Computed values

| formula | space group | case | theory | remark | result | experiment |
|---|---|---|---|---|---|---|
| rock salt LiCl | - | - | PBEsol | - | volume 16 Å³ per atom | volume 17.00 Å³/atom (diffraction) |
| CaInAlO4 | #160 | - | PBE | - | mean electron effective mass 0.33 electron masses | - |
| IrCoAl2(110) slab | #225 | 8.3 Å film | PBE | doubtful: it includes the strain energy of another functional's geometry | surface energy 1.9 J/m² | - |
| PbGeSi4 | #156 | - | TPSS | - | density of states within about 0.4 eV of the Fermi level 0.120 states/eV per atom | - |
| BaAl4(100) slab | #139 | 11.4 Å film | PBE | - | mean distance to the nearest neighbour 2.860 Å; distance between the film's outermost nuclei 9.366 Å; shortest distance between two atoms 2.670 Å | - |
| W2Mo(110) slab | #12 | 9.0 Å film | PBEsol | - | work function 4.1 eV | - |
| wolframite-type ScTaO4(001) slab | - | 10.3 Å film | RPBE | - | ionization potential 6.4 eV | - |
| Sc3InAlGaN6 | Cm | - | r2SCAN | - | transverse speed of sound in a polycrystal 4.863 km/s; elastic Debye temperature 727.7 K | - |
| Ga3AlN3As | #156 | oxygen replacing nitrogen (site 3 of 3), 1 in 12 | SCAN | doubtful: it includes the strain energy of another functional's geometry | substitution energy -1.0 eV | - |
| ZnPS3 | #12 | ultrathin sheet, 2 layers | PBE+D3(BJ) | - | electron affinity 3.8 eV | - |
| Pt3S2Se4 | C2/m | (010) surface, 5.6 Å film | PBE | doubtful | density of states within about 0.2 eV of the Fermi level 0.392 states/eV per atom | - |
| NiAl | R-3m | (11-20) surface, 8.2 Å film | r2SCAN | - | work function 4.3 eV | NiAl (CsCl structure (B2), Pm-3m): work function 4.81 eV ((110) face, photoemission low-energy cutoff) |
| Y3LuNi4Sb4 | #215 | - | r2SCAN | - | mean electron effective mass 0.74 electron masses | - |
| Ta2AsP(010) slab | #44 | 5.1 Å film | PBE | - | surface energy 2.6 J/m² | - |
| In3P2As | #25 | neutral arsenic self-interstitial, 24-atom cell, from the pure elements | r2SCAN | - | formation energy 3.1 eV | - |
| Mg3Zn2O5(001) slab | #71 | 22.7 Å film | r2SCAN | - | ionization potential 5.9 eV | - |
| rutile GeO2 | #136 | nitrogen replacing oxygen, 1 in 16 | PBE | - | lattice constant a 4.501 Å; lattice constant c 2.916 Å; mean distance from the doped site to its 3 nearest neighbours 1.941 Å; change in volume per atom 0.882 % | - |
| TiS | #187 | - | PBEsol | - | density of states within about 0.4 eV of the Fermi level 0.311 states/eV per atom | - |
| HfZrSi2 | #26 | - | PBE | - | lattice constant a 3.798 Å; lattice constant b 5.285 Å; lattice constant c 6.958 Å; density 7.750 g/cm³; mean distance to the nearest neighbour 2.601 Å; shortest distance between two atoms 2.476 Å | - |
| Hg2TeS | P-4m2 | - | PBEsol+D3(BJ) | - | volume 29 Å³ per atom | - |
| InGaSe2 | Cm | - | PBE+D3(BJ) | - | mean spacing of the layers 8.165 Å | - |
| In9Ga3Se9TeS2 | #157 | - | HSE06@PBE | - | theoretical band gap 1.0 eV | - |
| ZrTiO4 | #31 | vanadium replacing titanium, 1 in 4 | PBE | - | theoretical widest gap near the Fermi level 2.474 eV; theoretical gap between filled and empty levels 0.051 eV | undoped ZrTiO4 (alloy, Pbcn): band gap 3.65 eV (diffuse reflectance at room temperature) |
| Ta2O5 | Cmmm | (010) surface, 13.1 Å film | BLYP | - | electron affinity 4.3 eV | Ta2O5 (phase not stated): electron affinity 3.3 eV |
| MgZnO2 | #156 | neutral magnesium-on-zinc antisite defect (site 1 of 3), 36-atom cell, from the pure elements | PBE | - | formation energy -2.5 eV | - |
| Pd2GeSi | #31 | - | PBE | - | formation energy -0.5 eV per atom | - |
| monoclinic InSe | C2/m | - | PBE+D3(BJ) | - | volume 26 Å³ per atom | - |
| Bi2InSbTe6 | #6 | ultrathin sheet, 1 layer | PBE+D3(BJ) | - | mean distance to the nearest neighbour 3.016 Å; height between the outermost atoms 7.463 Å; lattice constant a 4.295 Å; lattice constant b 7.393 Å | - |
| WMo5 | C2/m | (100) surface, 3.8 Å film | EAM (force field) | - | surface energy 2.6 J/m² | - |
| SrSn2As2 | #166 | neutral tin self-interstitial, under +1.6% of biaxial strain in the (0001) plane, 35-atom cell, from the pure elements | PBE | doubtful: it includes the strain energy of another functional's geometry | formation energy 3.7 eV | - |
| CrGeTe2(001) slab | #58 | 8.2 Å film | vdW-DF-cx | - | density of states within about 0.2 eV of the Fermi level 0.262 states/eV per atom; spin polarisation near the Fermi level 99.74 %; largest spin moment on one atom 3.782 μB | - |
| TiTaC | #160 | - | PBEsol | - | density of states within about 0.2 eV of the Fermi level 0.672 states/eV per atom; mean Fermi velocity 3.599 10⁵ m/s; shear modulus (Hill average) 45.74 GPa; Young's modulus (Hill average) 127.5 GPa; elastic constant C11 366.4 GPa; elastic constant C12 137.2 GPa | - |